{"formula": "silver(I) perrhenate", "sg": "I41/a", "xc": "DFT-r2SCAN", "volume [Å³ per atom]": 13.9, "experiment": "volume 14.18 Å³/atom (297 K, diffraction)"}
{"formula": "erbium orthoniobate", "sg": "C2/c", "xc": "DFT-HSE06", "volume [Å³ per atom]": 12.0}
{"formula": "tavorite-type LiAl(PO4)F", "xc": "DFT-r2SCAN", "volume [Å³ per atom]": 9.9}
{"formula": "Li3AuS2", "sg": "Ibam", "xc": "DFT-r2SCAN", "volume [Å³ per atom]": 17.1, "experiment": "volume 17.04 Å³/atom (153 K, diffraction)"}